{"formula": "tetragonal VNbC", "sg": "P4/nmm", "xc": "MACE-MPA-0 (machine-learned potential)", "formation enthalpy [eV/atom]": -0.44}
{"formula": "trigonal MnTiAsBi", "sg": "P3m1", "xc": "MACE-MPA-0 (machine-learned potential)", "formation enthalpy [eV/atom]": -0.26}
{"formula": "tetragonal Al₂CuCo₂Rh", "sg": "P-4m2", "xc": "PBE", "remark": "doubtful: it includes the strain energy of another functional's geometry", "formation enthalpy [eV/atom]": 0.09}
{"formula": "HfZr2TiSe8", "sg": "Pmm2", "xc": "AM05", "remark": "doubtful: it includes the strain energy of another functional's geometry", "formation enthalpy [eV/atom]": -0.95}
{"formula": "D022 vanadium trialuminide", "sg": "I4/mmm", "xc": "LDA+SOC", "remark": "doubtful: it includes the strain energy of another functional's geometry", "formation enthalpy [eV/atom]": -0.28, "experiment": "formation enthalpy = -111 kJ/mol (at 298 K, by calorimetry)"}
{"formula": "rock-salt yttrium monoarsenide", "xc": "revTPSS", "remark": "doubtful: it includes the strain energy of another functional's geometry", "formation enthalpy [eV/atom]": -1.67, "experiment": "formation enthalpy = -77.4 kcal/mol (NaCl structure)"}
{"formula": "LaCrGe3", "sg": "P63/mmc", "xc": "PET-OMat-S (machine-learned potential)", "formation enthalpy [eV/atom]": -0.45}
{"formula": "orthorhombic NbZr₂HfO₈", "sg": "Pmm2", "xc": "PBEsol", "formation enthalpy [eV/atom]": -3.29}
{"formula": "Sn3Se2Te", "sg": "P-3m1", "xc": "SevenNet-0 (machine-learned potential)", "formation enthalpy [eV/atom]": -0.40}
{"formula": "trigonal ordered SnS₀.₅Te₁.₅", "sg": "P3m1", "xc": "PBE", "remark": "doubtful: it includes the strain energy of another functional's geometry", "formation enthalpy [eV/atom]": -0.05}
{"formula": "triclinic ordered GaP₀.₂₅As₀.₅Sb₀.₂₅", "sg": "P1", "case": "P1 order with 80% unlike pairs", "xc": "PBEsol", "formation enthalpy [eV/atom]": -0.26}
{"formula": "HfMoN2", "sg": "P-6", "xc": "PET-OMat-S (machine-learned potential)", "formation enthalpy [eV/atom]": -1.05}
{"formula": "tetragonal Ga₄PN₂Sb", "sg": "I-42m", "xc": "PBE+D3(BJ)", "formation enthalpy [eV/atom]": -0.04}
{"formula": "monoclinic ordered Sn₀.₅Si₀.₅O₂", "sg": "P2₁", "xc": "r2SCAN", "remark": "doubtful: it includes the strain energy of another functional's geometry", "formation enthalpy [eV/atom]": -2.22}
{"formula": "4H-germanium carbide", "case": "started as P63mc", "xc": "PBEsol", "formation enthalpy [eV/atom]": 0.36}
{"formula": "monoclinic BiSbSe₃", "sg": "C2", "xc": "PBEsol", "formation enthalpy [eV/atom]": -0.23}
{"formula": "GeSSe", "case": "2D slab", "xc": "PBEsol", "formation enthalpy [eV/atom]": -0.20}
{"formula": "hexagonal dinickel germanide (Ni₂Ge)", "sg": "P6₃/mmc", "xc": "PET-OMat-S (machine-learned potential)", "formation enthalpy [eV/atom]": -0.28, "experiment": "Ni2Ge (Pnma): formation enthalpy = -26.3 kcal/mol (298 K)"}
{"formula": "spinel cadmium aluminum oxide", "xc": "PBEsol", "formation enthalpy [eV/atom]": -2.51, "experiment": "formation enthalpy = -2.838 eV/atom (298 K, Kubaschewski's thermochemical tables)"}
{"formula": "cubic V₈NiCo₃", "sg": "Pm-3m", "xc": "PET-OMat-S (machine-learned potential)", "formation enthalpy [eV/atom]": 0.37}
{"formula": "AgAuI2", "sg": "P3m1", "xc": "PBEsol", "formation enthalpy [eV/atom]": -0.19}
{"formula": "monoclinic ordered Cs₂Zn₀.₅Hg₀.₅Cl₄", "sg": "Pm", "xc": "SevenNet-l3i5 (machine-learned potential)", "remark": "doubtful: it relaxed to a cell whose proportions differ from the given one's by over 8%", "formation enthalpy [eV/atom]": -1.61}
{"formula": "monoclinic SnInAg₇Au", "sg": "Pm", "xc": "PBEsol", "formation enthalpy [eV/atom]": 0.04}
{"formula": "monoclinic ordered Ga₀.₇₅Al₀.₂₅N", "sg": "Cm", "case": "Cm order with 33% unlike pairs", "xc": "r2SCAN+D3(BJ)", "remark": "doubtful: it includes the strain energy of another functional's geometry", "formation enthalpy [eV/atom]": -0.89}
{"formula": "monoclinic PbGe₃", "sg": "C2/m", "xc": "r2SCAN", "remark": "doubtful: it includes the strain energy of another functional's geometry", "formation enthalpy [eV/atom]": 0.18}
{"formula": "SnSi2Ge3", "sg": "P3m1", "xc": "revPBE", "formation enthalpy [eV/atom]": 0.09}
{"formula": "monoclinic NiPtCo₂Si₄", "sg": "Pm", "xc": "PET-OMat-S (machine-learned potential)", "formation enthalpy [eV/atom]": -0.56}
{"formula": "orthorhombic ordered Hf₀.₂₅Ti₀.₇₅Si", "sg": "Pmma", "xc": "MACE-MPA-0 (machine-learned potential)", "remark": "doubtful: it relaxed to a cell whose proportions differ from the given one's by over 8%", "formation enthalpy [eV/atom]": -0.51}
{"formula": "antiperovskite ZnCo₃N", "xc": "PBE", "formation enthalpy [eV/atom]": -0.11}
{"formula": "TiWS3Se", "sg": "P3m1", "xc": "PBE+D3(BJ)", "formation enthalpy [eV/atom]": -1.02}
{"formula": "K6Mn7O14", "sg": "R-3", "xc": "PBE+U", "formation enthalpy [eV/atom]": -1.91}
{"formula": "wurtzite-derived MoZn₃N₄", "xc": "PET-OMAD-S (machine-learned potential)", "formation enthalpy [eV/atom]": -0.31}